DFT (PBEsol) predicts that LaPt₃B (space group P4mm) (remark: without LO-TO splitting) has a highest phonon wavenumber at q = 0 (without LO–TO splitting) of 574 cm-1. r2SCAN meta-GGA predicts that CsFeF₆ (space group R-3m) (remark: doubtful) has an electron band mass of 6.63 m_0. DFT (PBEsol) gives SnGeAs2 (space group I-42d) an E_form of 0.14 eV per atom. DFT-LDA predicts that Zn2SnSiN4 (space group I-4) has a volume per atom of 11.4 Å³/atom. r2SCAN meta-GGA gives ordered In₀.₆Ga₀.₄P₀.₄Sb₀.₆ (space group R3m) (-0.5% uniaxial strain along [0001]) (remark: without LO-TO splitting) a highest phonon wavenumber at q = 0 (without LO–TO splitting) of 321 cm-1. DFT (PBEsol) predicts that CaZnGeH (space group P4/nmm) has an E_form of -0.44 eV per atom. PET-MAD-S 1.6 (machine-learned potential) gives BaCa₂F₆ (space group Immm) a bulk modulus K of 75 GPa. DFT-LDA predicts that TaTiN2 (space group P-62m) has an electronic density of states near the Fermi level (within about 0.4 eV) of 0.572 states/eV per atom. PET-OMAD-S (machine-learned potential) gives LiBiTe₂ (space group R-3m) a bulk modulus K of 31 GPa. DFT (PBEsol) gives MgLi₂SnSe₃Te (space group Cm) an electron band mass of 0.20 m_0. r2SCAN+SOC gives Hf3VN (space group Pm-3m) (on the lattice of Hf3TiN) a calculated band gap of 0.00 eV. DFT (PBEsol) predicts that BaMgGa₃ (space group F222) (remark: doubtful: it relaxed to a cell whose proportions differ from the given one's by over 8%) has a volume per atom of 23.0 Å³/atom. r2SCAN meta-GGA predicts that cobalt monosilicide (space group Pnma) has a volume per atom of 11.3 Å³/atom. PET-OMAD-S (machine-learned potential) predicts that Hf₃Zr₃As₃PN₂ (space group Cm) has a v_t (polycrystal) of 3.219 km/s and a Debye temperature Θ_D from the average sound velocity of 418.2 K. PET-MAD-S 1.6 (machine-learned potential) gives VCu (space group P2₁/m) (remark: doubtful: it relaxed to a cell whose proportions differ from the given one's by over 8%) an E_form of 0.14 eV per atom. r2SCAN+D4 predicts that Na₃TeF (space group Pm-3m) (+1.2% uniaxial strain along [111]) has a static relative permittivity of 9.4. GFN1-xTB (tight binding) predicts that Sn₂Ge₄SiC (space group Fmm2) (+1.6% uniaxial strain along [001]) (remark: without LO-TO splitting) has a highest phonon wavenumber at q = 0 (without LO–TO splitting) of 502 cm-1. vdW-DF-cx gives ordered Al₀.₈Ga₀.₂P₀.₈As₀.₂ (space group Imm2) (remark: doubtful: it includes the strain energy of another functional's geometry) an E_form of -0.53 eV per atom. r2SCAN+rVV10 predicts that perovskite strontium ferrate(IV) (-3% biaxial strain in the (110) plane) has an electronic density of states near the Fermi level (within about 0.2 eV) of 0.182 states/eV per atom, a degree of spin polarisation around E_F of -9.65 % and a largest single-site spin moment (m_max) of 3.149 Bohr magnetons. Experimentally, unstrained SrFeO3 (cubic perovskite, Pm-3m) has an ordered moment of 2.7 μB (for Fe, spiral order, near-stoichiometric oxygen). r2SCAN0 predicts that ordered LiGa₀.₅Al₀.₅SeS (space group C2) (on the lattice of Li2InAlSe2S2) has a calculated E_g (direct) of 3.911 eV. PBEsol+U gives Li₆S₂Se (space group I4/mmm) a volume per atom of 15.9 Å³/atom. DFT-LDA gives CaMgZn₂In (space group I-4m2) (remark: doubtful: it relaxed to a cell whose proportions differ from the given one's by over 8%) a volume per atom of 20.8 Å³/atom. DFT (PBEsol) predicts that rock-salt BaO (space group Fm-3m) (+0.5% biaxial strain in the (110) plane) (remark: without LO-TO splitting) has a highest phonon wavenumber at q = 0 (without LO–TO splitting) of 96 cm-1. When unstrained BaO (Fm-3m) is measured, the highest zone-centre phonon is 146 cm⁻¹ (infrared TO mode). PBEsol+DMFT predicts that VInSbF6 (space group P3) has a largest lasting magnetic moment of any d shell in the paramagnetic regime of 2.974 Bohr magnetons and a maximum short-time (τ = 0) d-shell moment of 3.006 Bohr magnetons. HSE12+SOC predicts that AcScSeO6 (space group P312) (on the lattice of AcScTeO6) has a calculated E_g (direct) of 4.189 eV. r2SCAN meta-GGA predicts that TaZrMo₂P₄ (space group Amm2) has an E_form of -0.91 eV per atom. AM05 predicts that TiV2Ru (space group F-43m) (at 3 GPa) has a calculated band gap of 0.00 eV. SCAN+rVV10 predicts that BaMg4Pb2Si (space group P4/mmm) has an electronic density of states near the Fermi level (within about 0.2 eV) of 0.336 states/eV per atom. r2SCAN meta-GGA gives tristrontium aluminate (space group I4/mmm) an electron band mass of 0.61 m_0. r2SCAN meta-GGA gives Rb₂KAt₃ (space group P-3m1) (remark: without LO-TO splitting) a highest phonon wavenumber at q = 0 (without LO–TO splitting) of 110 cm-1. DFT (PBEsol) gives Sc₄BiTe₄ (space group C2/m) (remark: without LO-TO splitting) a highest phonon wavenumber at q = 0 (without LO–TO splitting) of 229 cm-1. rVV10 predicts that lithium fluorosulfonate (space group C2/m) has a lowest zone-center optical phonon frequency (negative if imaginary) of 10.12 cm-1.